DFT results

compound	symmetry	case	functional	remark	result	observed
Bi2FeAlO6	R3	+3% uniaxial strain along [0001]	MACE-MPA-0 (machine-learned potential)	-	E_strain 5.225 meV per atom; stress along the uniaxial loading direction (positive for tension) 4.385 GPa	-
trigonal CCr2NTi4	P-3m1	-	SevenNet-0 (machine-learned potential)	-	heat of formation -0.68 eV atom⁻¹	-
tetragonal Co3Fe5Pt2	P4/mmm	-	r²SCAN	-	N(E) within ~0.2 eV of E_F 0.483 states/eV per atom; degree of spin polarisation around E_F -47.19 %; largest single-site spin moment (m_max) 3.248 Bohr magnetons	-
MgS2Sn	-	two-dimensional crystal, uniaxial strain of +4% parallel to the shortest primitive vector, no Poisson relaxation	r²SCAN	doubtful	conduction band minimum below the vacuum level 4.60 eV	-
hexagonal La2O3	-	-	PBE0	-	calculated minimum direct band gap 6.240 eV	La2O3 (C-form, Ia-3): optical gap = 5.6 eV (film, onset of strong absorption, UV absorption edge)
trigonal AlIn2P3	P3m1	-	r²SCAN	-	theoretical density 4.048 g/cm³; ⟨d_NN⟩ 2.455 angstrom; cell parameter a 4.071 angstrom; c-axis lattice parameter 9.991 angstrom; average distance from the P site to its 4 nearest neighbors 2.496 angstrom	-
orthorhombic IrMoRu5W	Amm2	-	WC	-	N(E) within ~0.2 eV of E_F 0.863 states/eV per atom	-
cubic Ag3V	Pm-3m	-	GGA-PBEsol	-	N(E) within ~0.2 eV of E_F 0.710 states/eV per atom; mean Fermi speed 3.347 10⁵ m/s; degree of spin polarisation around E_F 39.66 %; largest single-site spin moment (m_max) 2.985 Bohr magnetons	-
WC-type CTa	P-6m2	-	GGA-PBE	-	minimum optical phonon frequency ω_min at the Γ point (imaginary modes negative) 489.1 cm^-1	-
monoclinic Ge2PbSe4Sn	Pm	biaxially strained by +0.75% in the (001) plane	HSE03	-	calculated band gap 0.90 eV	-
monoclinic Ni6O8Sn	Cc	-	PBE+U	-	cell parameter a 7.374 angstrom; lattice parameter b 12.77 angstrom; c-axis lattice parameter 11.75 angstrom; β (conventional cell) 90.10 °	-
monoclinic CoFe2MnNi2	P2/m	uniaxially strained by -0.8% along [010]	GGA-PBE	-	magnetic moment per atom 1.96 μB/atom	-
orthorhombic BiNaSe2	Imma	-	PBE+D3	-	V/N 26.5 Å³ per atom	-
monoclinic GaN8ScY6	P2/m	biaxially strained by -2.4% in the (001) plane	GGA-PBEsol	-	cell parameter a 5.725 angstrom; lattice parameter b 3.267 angstrom; c-axis lattice parameter 11.15 angstrom; theoretical density 6.129 g/cm³; ⟨d_NN⟩ 2.309 angstrom; shortest bond length from N to its first coordination sphere 2.208 angstrom	-
Pb2ZrRuO6	Pmm2	-	GGA-PBE	-	N(E) within ~0.2 eV of E_F 0.274 states/eV per atom; degree of spin polarisation around E_F -79.66 %; largest single-site spin moment (m_max) 1.373 Bohr magnetons	-
orthorhombic Ge2IrPt	Pmc21	biaxially strained by -3.6% in the (010) plane	r²SCAN	-	calculated band gap 0.00 eV	-
hexagonal ReSTe	P-6m2	-	SCAN	-	N(E) within ~0.2 eV of E_F 0.774 states/eV per atom	-
InLiO	P4/mmm	-	GGA-PBE	-	theoretical density 5.508 g/cm³; ⟨d_NN⟩ 2.182 angstrom; cell parameter a 3.029 angstrom; c-axis lattice parameter 4.525 angstrom; average distance from the Li site to its 2 nearest neighbors 2.142 angstrom	-
Nb2W5	C2/m	-1% biaxial strain in the (010) plane	MACE-MPA-0 (machine-learned potential)	-	V/N 16.4 Å³ per atom	-
Zr2Rh	I4/mcm	-	LDA	-	N(E) within ~0.2 eV of E_F 1.373 states/eV per atom	-
rhombohedral ordered NiSi0.25Ge0.75	R3	-	GGA-PBE	-	theoretical density 7.769 g/cm³; ⟨d_NN⟩ 2.410 angstrom; cell parameter a 6.668 angstrom; c-axis lattice parameter 8.007 angstrom; average distance from the Ni site to its 13 nearest neighbors 2.681 angstrom	-
orthorhombic O2Si	Ima2	biaxially strained by -0.8% in the (001) plane	GLLB-SC	-	electron band mass 0.67 mₑ	O2Si (amorphous): electron mass = 0.5 m_e (film, tunnelling effective mass, thermally grown thin oxide, Fowler-Nordheim tunnelling)
rhombohedral HLiO6Ta2	R3	-	GGA-PBEsol	-	electron band mass 1.48 mₑ	-
Sr2ZrPbO6	Amm2	-	MACE-MPA-0 (machine-learned potential)	-	heat of formation -2.57 eV atom⁻¹	-
zinc-blende BeSe	-	-	revPBE+D3(BJ)	without LO-TO splitting	highest optical phonon frequency at Γ 537 cm^-1	BeSe (F-43m): highest zone-centre phonon = 501 cm⁻¹ (film, Raman scattering)
tetragonal BrFNa	I4/mmm	-	GGA-PBEsol	-	hole conductivity effective mass (directional harmonic mean) 1.025 mₑ	-
MoSTe	-	two-dimensional crystal, under an in-plane biaxial strain of -2%	Stillinger-Weber (force field)	-	E_strain 8.593 meV per atom; mean in-plane stress (σ_xx + σ_yy)/2 (negative in compression) -2.200 N/m	-
orthorhombic Si4TiV	Amm2	-	GGA-PBE	-	theoretical density 4.262 g/cm³; ⟨d_NN⟩ 2.484 angstrom; cell parameter a 3.569 angstrom; lattice parameter b 3.485 angstrom; c-axis lattice parameter 13.23 angstrom; average distance from the V site to its 10 nearest neighbors 2.610 angstrom	-
rock-salt CHf	Fm-3m	-	PET-OMat-S (machine-learned potential)	-	V/N 12.5 Å³ per atom	-
S4TaW	-	two-dimensional crystal	GGA-PBEsol	-	N(E) within ~0.2 eV of E_F 0.410 states/eV per atom	-
Cu2O	Pn-3m	+1.2% biaxial strain in the (001) plane	MACE-MPA-0 (machine-learned potential)	without LO-TO splitting	highest optical phonon frequency at Γ 594 cm^-1	unstrained Cu2O (cuprite, Pn-3m): highest zone-centre phonon = 605 cm⁻¹ (single crystal, infrared reflectance with Kramers-Kronig transformation)
cubic BiIn3	Fm-3m	-	GGA-PBEsol	without LO-TO splitting	highest optical phonon frequency at Γ 82 cm^-1	-